Computed values

Q: What does diffusion Monte Carlo on cohesion (with LDA's fixed nodes) give for magnesite (MgCO3)?
A: The cohesive energy by diffusion Monte Carlo is 5.73 eV per atom.
In the lab, it shows a cohesive energy of 2707.7 kJ/mol (enthalpy of atomisation at 298 K).

Task: estimate the r²SCANh result for BaCu2O2 (I41/amd).
Answer: formation energy -1.52 eV per atom

Q: What does PBEsol+DMFT at 600 K with a fixed double counting, paramagnetic give for Fe3CoGa (Cm)?
A: The paramagnet's gap by DMFT is 0.0 eV, the largest instantaneous local moment along one axis by DMFT is 2.62 μB and the paramagnet's largest lasting local moment along one axis by DMFT is 2.32 μB.

Task: estimate the r²SCAN+rVV10 result for Ca6ZrSe8 (Fm-3m).
Answer: bulk modulus 48 GPa

Task: estimate the DFT (r2SCAN) result for α-AgF2 (Pbca).
Answer: volume 13.9 Å³ per atom
In experiments on it, the volume is 13.80 Å³/atom (diffraction).

Task: estimate the DFT (r2SCAN) result for Li6Nb2O7 (P-1).
Answer: volume 9.8 Å³ per atom

Task: estimate the DFT (r2SCAN) result for Zr3ZnS (Cmcm).
Answer: magnetic moment 0.00 μB per atom

Task: estimate the a search for other structures (r²SCAN+rVV10, from learned potentials' guesses) result for Pd4AgTe (P21/m).
Answer: height above the crystal of the lowest other structure that a search finds -5 meV per atom

Task: estimate the DFT (r2SCAN) result for LiLa2SbO6 (P21/c).
Answer: volume 12.9 Å³ per atom
As measured, LiLa2SbO6 (P21/c) has a volume of 12.81 Å³/atom (diffraction).

Q: What does DFT (r2SCAN) give for Zr5S2(510) surface (C2/c)?
A: The surface energy is 1.42 J/m².

Task: estimate the DFT (r2SCAN) result for CdSnSb2(101) surface (I-42d).
Answer: surface energy 0.50 J/m²

Q: What does r²SCAN, with a whole hole give for PbGaO(BO3) (Pnma) (element: O, hole: whole)?
A: The first inflection of the O K edge with a whole hole is 532.5 eV, the first peak of the O K edge with a whole hole is 534.6 eV, the cross-section at the first peak of the O K edge with a whole hole is 1.046 Mb and the tallest peak of the O K edge with a whole hole is 534.6 eV.

Q: What does DFT (r2SCAN) give for Tb5AsS5 (C2/m)?
A: The volume is 23.9 Å³ per atom.

Q: What does DFT (r2SCAN) give for SrAlSiH (P3m1)?
A: The formation energy is -0.53 eV per atom.

Q: What does DFT (r2SCAN) give for ScAu15 (Im-3m)?
A: The formation energy is -0.16 eV per atom.

Task: estimate the derived from the RPA on the volume (on r²SCAN's orbitals) result for ThMn2Ge2 (I4/mmm).
Answer: mass of Th per volume by the RPA 4.15 g/cm³

Q: What does DFT (r2SCAN) give for YCu3Cr4O12 (Im-3)?
A: The magnetic moment is 0.00 μB per atom.

Task: estimate the DFT (r2SCAN) result for Zn4MnSe4S(010) surface (Imm2).
Answer: surface energy 0.41 J/m²

Task: estimate the DFT (r2SCAN) result for dolomite-type CaSn(BO3)2(10-17) surface.
Answer: surface energy 1.05 J/m²

Task: estimate the DFT (r2SCAN) result for Y6Sb5 (C2/m).
Answer: bulk modulus 54 GPa

Task: estimate the r²SCAN, without spin-orbit coupling, over all directions result for chalcopyrite CdSnP2 (I-42d).
Answer: electron effective mass 0.08 electron masses
In experiments on CdSnP2 (I-42d), the electron mass is 0.035 m_e (density-of-states).

Task: estimate the DFT (r2SCAN) result for La3PdIn (Pm-3m).
Answer: formation energy -0.36 eV per atom

Task: estimate the DFT (r2SCAN) result for Ca4N2ClF (R-3m).
Answer: magnetic moment 0.00 μB per atom

Task: estimate the DFT (r2SCAN) result for SrMn2As2 (I4/mmm).
Answer: volume 21.8 Å³ per atom